DFT results

At the PBE+U level, Ba2Co2CrF12 (P-1) shows a lattice parameter a of 5.434 Å, a lattice constant b of 6.879 Å and a c lattice constant of 7.613 Å.

At the PBEsol level, monoclinic Lu₂Si₂O₇ (C2/m) (-2.4% uniaxial deformation along [100]) shows a lattice parameter a of 6.584 Å, a lattice constant b of 8.908 Å, a c lattice constant of 4.788 Å, a mass per unit volume of 6.270 g/cm3, an avg. NN distance rNN of 1.734 Å and a minimum first-shell distance around O of 1.624 Å. In experiments on Lu2Si2O7 (C2/m), a = 6.762, b = 8.835, c = 4.711 Å (293 K, X-ray diffraction, on the paper's own axes). In experiments on unstrained Lu2Si2O7 (thortveitite type, monoclinic, C2/m), the density is 6.23 g/cm³.

At the PBE level, orthorhombic Mo₃WNbTa₃ (Cmm2) (+0.5% equibiaxial strain in (001)) shows a lattice parameter a of 3.251 Å, a lattice constant b of 4.656 Å, a c lattice constant of 17.92 Å, a mass per unit volume of 13.56 g/cm3, an avg. NN distance rNN of 2.764 Å and a minimum first-shell distance around Nb of 2.766 Å.

According to PBE, 4H-SiC (P6₃mc) (-0.8% equibiaxial strain in (0001)) has a lattice parameter a of 3.069 Å, a c lattice constant of 10.14 Å, a mass per unit volume of 3.218 g/cm3, an avg. NN distance rNN of 1.883 Å, a minimum first-shell distance around Si of 1.882 Å and a longest Si–X distance (X = first-shell neighbor) of 1.902 Å. In experiments on unstrained SiC (4H, P63mc), a = 3.073, c = 10.05 Å and the density is 3.16 g/cm³.

At the PBEsol level, monoclinic Cu₂SrN₂ (P2/m) (+1.5% equibiaxial strain in (010)) shows a lattice parameter a of 4.117 Å, a lattice constant b of 3.283 Å, a c lattice constant of 5.472 Å, a mass per unit volume of 5.766 g/cm3, an avg. NN distance rNN of 2.038 Å and a minimum first-shell distance around N of 1.847 Å.

At the r2SCAN level, orthorhombic MoVTi₂N₂ (Imm2) shows a lattice parameter a of 4.031 Å, a lattice constant b of 4.253 Å, a c lattice constant of 8.345 Å, a mass per unit volume of 6.282 g/cm3, an avg. NN distance rNN of 2.009 Å and a minimum first-shell distance around Ti of 2.016 Å.

According to PBE+D3(BJ), orthorhombic Sb₂Se₃ (Pnma) has a lattice parameter a of 11.68 Å, a lattice constant b of 3.989 Å, a c lattice constant of 11.31 Å, a mass per unit volume of 6.056 g/cm3, an avg. NN distance rNN of 2.692 Å and a minimum first-shell distance around Sb of 2.641 Å. As measured, it has a = 11.781, b = 3.977, c = 11.631 Å (powder X-ray diffraction, on the paper's own axes) and a density of 5.81 g/cm³ (orthorhombic).

According to PBEsol, monoclinic GaLiS₂ (P2₁) (+2.4% uniaxial deformation along [100]) has a lattice parameter a of 6.698 Å, a lattice constant b of 6.171 Å, a c lattice constant of 7.927 Å, a mass per unit volume of 2.854 g/cm3, an avg. NN distance rNN of 2.286 Å and a minimum first-shell distance around Ga of 2.205 Å. In experiments on unstrained GaLiS2 (Pna21), the density is 2.94 g/cm³ (calculated X-ray density).

At the PBE level, orthorhombic Pd₄Pt₂GeSi₂ (Amm2) (-0.8% uniaxial deformation along [001]) shows a lattice parameter a of 3.633 Å, a lattice constant b of 11.06 Å, a c lattice constant of 6.717 Å, a mass per unit volume of 11.62 g/cm3, an avg. NN distance rNN of 2.473 Å and a minimum first-shell distance around Pt of 2.378 Å.

According to PBE+D3(BJ), ε-InSe (P6̄m2) has a lattice parameter a of 4.038 Å, a c lattice constant of 16.61 Å, a mass per unit volume of 5.487 g/cm3, an avg. NN distance rNN of 2.662 Å, a minimum first-shell distance around In of 2.662 Å and a longest In–X distance (X = first-shell neighbor) of 2.794 Å. Experimentally, it has a = 4.005, c = 16.64 Å (X-ray diffraction). Experimentally, InSe (phase not stated) has a density of 5.55 g/cm³.

At the r2SCAN level, HfWO4 (Cmmm) (-3% uniaxial strain along [001]) shows a lattice parameter a of 6.823 Å, a lattice constant b of 7.023 Å, a c lattice constant of 2.960 Å, a mass per unit volume of 9.983 g/cm3, an avg. NN distance rNN of 2.027 Å and a minimum first-shell distance around W of 2.001 Å.

At the r2SCAN level, orthorhombic Si₂GeO₆ (C222) (-1% equibiaxial strain in (010)) shows a lattice parameter a of 5.068 Å, a lattice constant b of 9.137 Å, a c lattice constant of 5.601 Å, a mass per unit volume of 2.878 g/cm3, an avg. NN distance rNN of 1.619 Å and a minimum first-shell distance around Si of 1.601 Å.

According to PBEsol, Zn6S5Se (P3m1) has a lattice parameter a of 3.820 Å, a c lattice constant of 18.76 Å, a mass per unit volume of 4.425 g/cm3 and an avg. NN distance rNN of 2.329 Å.

At the PBE level, monoclinic Y₂C₂N₄O (C2/c) (+1% equibiaxial strain in (001)) shows a lattice parameter a of 12.99 Å, a lattice constant b of 5.975 Å, a c lattice constant of 5.841 Å, a mass per unit volume of 4.142 g/cm3, an avg. NN distance rNN of 1.588 Å and a minimum first-shell distance around C of 1.232 Å.

According to PBE, trigonal SnSi₅C₆ (P3m1) (-3% equibiaxial strain in (0001)) has a lattice parameter a of 3.082 Å, a c lattice constant of 15.78 Å, a mass per unit volume of 4.236 g/cm3, an avg. NN distance rNN of 1.893 Å, a minimum first-shell distance around C of 1.839 Å and a longest C–X distance (X = first-shell neighbor) of 2.038 Å.

According to PBE, Zr4RuPt3Si4 (Pm) (+2% uniaxial strain along [010]) has a lattice parameter a of 6.596 Å, a lattice constant b of 4.012 Å, a c lattice constant of 7.516 Å, a mass per unit volume of 9.714 g/cm3, an avg. NN distance rNN of 2.583 Å and a minimum first-shell distance around Ru of 2.439 Å.

According to PBEsol, orthorhombic Ni₂PAs (Amm2) (+1.5% uniaxial deformation along [010]) has a lattice parameter a of 4.892 Å, a lattice constant b of 3.547 Å, a c lattice constant of 18.08 Å, a mass per unit volume of 7.091 g/cm3, an avg. NN distance rNN of 2.320 Å and a minimum first-shell distance around P of 2.266 Å.

At the PBE level, Mg2SnSiN4 (I-4) (+1.6% uniaxial strain along [001]) shows a lattice parameter a of 4.713 Å, a c lattice constant of 9.030 Å, a mass per unit volume of 4.163 g/cm3, an avg. NN distance rNN of 1.900 Å, a minimum first-shell distance around Mg of 2.092 Å and a longest Mg–X distance (X = first-shell neighbor) of 2.131 Å.

According to PBE, Nb3Mn2CoSi3 (Amm2) has a lattice parameter a of 3.600 Å, a lattice constant b of 11.01 Å and a c lattice constant of 6.298 Å.

At the PBE+D3(BJ) level, MgZnCl4 (C2/m) shows a lattice parameter a of 11.87 Å, a lattice constant b of 3.584 Å, a c lattice constant of 6.199 Å, a mass per unit volume of 2.961 g/cm3, an avg. NN distance rNN of 2.478 Å and a conventional-cell β of 100.0 degrees.

According to rev-vdW-DF2, tetragonal Sn₃CuO₄ (P4mm) has a lattice parameter a of 3.845 Å, a c lattice constant of 9.064 Å, a mass per unit volume of 5.995 g/cm3, an avg. NN distance rNN of 2.136 Å, a minimum first-shell distance around Sn of 2.240 Å and a longest Sn–X distance (X = first-shell neighbor) of 2.258 Å.

At the PBEsol level, monoclinic NiPt₃GeSi₃ (Pm) shows a lattice parameter a of 5.455 Å, a lattice constant b of 3.574 Å, a c lattice constant of 5.951 Å, a mass per unit volume of 11.46 g/cm3, an avg. NN distance rNN of 2.378 Å and a conventional-cell β of 90.14 degrees.

According to PBEsol, ThSi (P63/mmc) (-3% uniaxial strain along [0001]) has a lattice parameter a of 5.052 Å, a c lattice constant of 5.767 Å, a mass per unit volume of 6.776 g/cm3, an avg. NN distance rNN of 2.884 Å, a minimum first-shell distance around Th of 2.884 Å and a longest Th–X distance (X = first-shell neighbor) of 2.917 Å. As measured, unstrained ThSi (B27, Pnma) has a density of 9.03 g/cm³ (calculated from lattice constants, X-ray).

At the PBE level, orthorhombic Fe₂SmBSi (Cmcm) shows a lattice parameter a of 3.917 Å, a lattice constant b of 10.48 Å and a c lattice constant of 6.917 Å.